Calculated properties

Ag₂ZnVTe₄ (I4̄, tetragonal) by DFT-HSE06 => calculated band gap 0.00 eV
TlHCl$_{2}$ (R$\bar{3}$m) by DD-r2SCANH+SOC => calculated band gap 6.10 eV
Ag$_{2}$CdGeTeSe$_{3}$ (Cm) by PBE0 => calculated band gap 1.33 eV
HfNb$_{2}$WP$_{4}$ (Pmm2) by DFT-HSE06 => calculated band gap 0.00 eV
MgZnO$_{2}$ (P4/mmm), -0.5% uniaxial strain parallel to [110] by r2SCANh => calculated band gap 3.26 eV [expt.: Mg0.5Zn0.5O (alloy): band gap = 4.5 eV (film, metastable solid solution)]
NaTlSe2S (Cm) by M06-HF => calculated band gap 5.85 eV
MgGaAlO4 (R3m), on the lattice of MgInAlO4 by GW (G0W0 from r2SCAN) => calculated band gap 4.40 eV
Cu2NiSnO4 (P2/m) by revPBE0 => calculated band gap 2.71 eV
GaAl$_{4}$As$_{5}$ (Cm) by HISS => calculated band gap 2.35 eV
SrSnS$_{2}$ (Pm) by DFT (LDA) (remark: doubtful: the gap is so narrow that the bands may be crossed or inverted) => calculated band gap 0.12 eV
Ta$_{5}$NbC$_{2}$N$_{4}$ (Amm2) by DFT-r2SCAN => calculated band gap 0.00 eV
B$_{5}$N$_{4}$As (I$\bar{4}$) by DFT-PBEsol => calculated band gap 2.91 eV
GeSiC2 (P-4m2), -1.2% biaxial strain in the (001) plane by r2SCAN+D3(BJ) => calculated band gap 1.67 eV
Mg4HgSTe4 (R3m), on the lattice of Cd4HgSTe4 by DFT-HSE06 => calculated band gap 1.35 eV
InB$_{3}$Sb$_{2}$As$_{2}$ (Amm2) by HISS => calculated band gap 0.00 eV
Mg$_{4}$HgSe$_{2}$Te$_{3}$ (Imm2) by AM05 => calculated band gap 1.30 eV
AuGaS$_{2}$ (I$\bar{4}$2m) by RS-DDH => calculated band gap 3.03 eV
Ir$_{2}$Cu$_{2}$Ni (R$\bar{3}$m) by optB88-vdW => calculated band gap 0.00 eV
AgBC$_{4}$P$_{4}$ (P$\bar{4}$3m) by DFT-r2SCAN => calculated band gap 3.25 eV
TaMo$_{7}$ (Cmmm) by HISS => calculated band gap 0.00 eV
CoPt3 (Pm-3m) by DFT-HSE06 => calculated band gap 0.00 eV
Ca$_{2}$Ni$_{3}$ (P$\bar{3}$m1) by DFT-HSE06 => calculated band gap 0.00 eV
BaBiO2Cl (I4mm) by GW (G0W0 from r2SCAN) => calculated band gap 2.83 eV [expt.: BaBiO2Cl (Cmcm): band gap = 3.71 eV (powder, UV-vis diffuse reflectance)]
K$_{3}$In$_{2}$I$_{5}$ (C2/m) by DFT-PBEsol => calculated band gap 2.22 eV